Simulation summary

DFT (PBEsol) predicts that Be3MgS2Se2 [R3m] has a volume of 17 Å^3/atom. DFT (LDA) gives Pb6S3SeTe2 [P3m1] a harmonic mean of the directional hole effective masses of 0.270 mₑ. DFT (PBEsol) predicts that LiLaTe2O8 [I-4] has a calculated energy gap of 2.1 eV. DFT (r2SCAN) gives Heusler VMn2Al [Fm-3m] (remark: doubtful) a near-Fermi-level density of states (DOS, window half-width ≈ 0.2 eV) of 0.601 states/eV per atom, a ⟨vF⟩ of 2.426 10⁵ m/s, a spin polarization near the Fermi level of -91.86 % and a largest local magnetic moment (spin contribution) of 1.749 Bohr magnetons. When it is measured, the ordered moment is 1.5 μB (L21, for Mn, 298 K, neutron powder diffraction). DFT (PBE) gives tetragonal ZrO2 (+1.5% shear deformation between [001] and [100]) a lowest zone-center optical phonon frequency (negative if imaginary) of 75.56 cm^-1. DFT (r2SCAN) gives SrHfZn2 [P4/mmm] a calculated energy gap of 0.0 eV. SevenNet-0 (machine-learned potential) gives SrNiPt [Imma] (remark: without LO-TO splitting) an ω_max(Γ) of 194 cm^-1. DFT (PBEsol) predicts that modified-fluorite RuO2 has an E_form of -1.1 eV per atom. In experiments on RuO2 (P42/mnm), the formation enthalpy is -72.8 kcal/mol (298 K). DFT (r2SCAN) gives cubic perovskite RbPbBr3 (fixed CsPbBr3 cell) an average nearest-neighbor distance of 3.218 angstrom and a mean bond length between the Rb site and its 12 nearest neighbours of 4.203 angstrom. GFN1-xTB (tight binding) gives Ga3AlO6 [R3] (-0.75% strain applied along the [0001] axis) an E(ε) − E(0) of 0.339 meV/atom and a uniaxial stress σ (positive in tension) of -1.409 GPa. PET-OMat-S+D3(BJ) (machine-learned potential) gives Cu2PbSiSe4 [I-4] a lowest zone-center optical phonon frequency (negative if imaginary) of 22.55 cm^-1. PET-OMat-S (machine-learned potential) gives ReRu [P3m1] ((0001)-plane biaxial strain: -3%) an E(ε) − E(0) of 56.40 meV/atom and a mean in-plane stress σ∥ (positive = tensile) of -23.77 GPa. PET-MAD-S 1.6 (machine-learned potential) predicts that monoclinic CoSb2 [P21/c] has a volume of 20 Å^3/atom. PBE0@PBE predicts that Cd3MgSn2O8 [Pm] ((100)-plane biaxial strain: +2%) has a calculated energy gap of 3.0 eV. PBE+D3 predicts that AuSbSSe [R3m] (under an applied pressure of 3 GPa) has a volume of 26 Å^3/atom. DFT (PBE) gives MgZnO2 [P3m1] an energy per atom referenced to the Pmn21 structure of 0.28 meV/atom. GFN1-xTB (tight binding) gives SbB7N8 [Cmm2] a volume of 9 Å^3/atom. DFT (PBE) gives YSc2Al3N6 [C2] (remark: doubtful: it includes the strain energy of another functional's geometry) an E_form of -1.3 eV per atom. HSE06@PBE predicts that M'-type YTaO4 ((001)-plane biaxial strain: +0.8%) has a calculated energy gap of 6.0 eV. As measured, YTaO4 (P2/c) has an optical gap of 5.1 eV (at an unstated temperature, from absorption and luminescence, on a powder). GW (G0W0@PBE) predicts that In2AlAs3 [P3m1] has a calculated energy gap of 0.7 eV. DFT (PBEsol) gives Li2TaNbO6 [Pmm2] a bulk modulus K of 142 GPa. DFT (r2SCAN) predicts that SrCaO2 [R-3m] (under an applied pressure of 4 GPa) has a volume of 15 Å^3/atom. DFT (PBE) gives Ba2BiVO6 [P4/mmm] (remark: doubtful) a spin polarization near the Fermi level of 52.93 % and a largest local magnetic moment (spin contribution) of 0.694 Bohr magnetons. DFT (PBE) predicts that La3ScGe3 [P-6m2] (under an applied pressure of 4.5 GPa) has a volume of 27 Å^3/atom. SevenNet-0 (machine-learned potential) gives BaPbHf2O6 [Pmm2] (remark: without LO-TO splitting) an ω_max(Γ) of 700 cm^-1. rev-vdW-DF2 predicts that HgBr [I4/mmm] (+1.6% strain applied along the [100] axis) has a harmonic mean of the directional hole effective masses of 0.653 mₑ, an E(ε) − E(0) of 0.077 meV/atom and a uniaxial stress σ (positive in tension) of 0.056 GPa. DFT (PBE) gives TaRu2N3 [P-3m1] (at 9 GPa) (remark: doubtful) a near-Fermi-level density of states (DOS, window half-width ≈ 0.2 eV) of 0.301 states/eV per atom. DFT (PBEsol) predicts that V2TaNbO8 [C2/m] (+3% biaxial strain in the (100) plane) has a near-Fermi-level density of states (DOS, window half-width ≈ 0.4 eV) of 0.550 states/eV per atom, a spin polarization near the Fermi level of 84.30 % and a largest local magnetic moment (spin contribution) of 1.587 Bohr magnetons. DFT (PBEsol) predicts that Ga6InAlN8 [P-42m] ((001)-plane biaxial strain: -1%) has an a-axis lattice constant of 4.499 angstrom, a unit cell dimension c of 9.175 angstrom, a mass per unit volume of 6.011 g/cm³, an average nearest-neighbor distance of 1.939 angstrom, a minimum first-shell distance around N of 1.890 angstrom and a longest N–neighbour distance in the first coordination sphere of 2.111 angstrom. DFT (PBEsol) gives In3Al2GaP3As3 [Cm] (-1% strain applied along the [001] axis) a calculated energy gap of 1.0 eV. DFT (PBEsol) gives In2O3 [C2/m] ((100)-plane biaxial strain: +2%) an average electron effective mass of 0.15 mₑ. In the lab, unstrained In2O3 (Ia-3) shows an electron mass of 0.3 m_e (crystalline). DFT (r2SCAN) gives W2Mo2STe7 [Pm] (+1% strain applied along the [100] axis) a harmonic mean of the directional hole effective masses of 1.727 mₑ.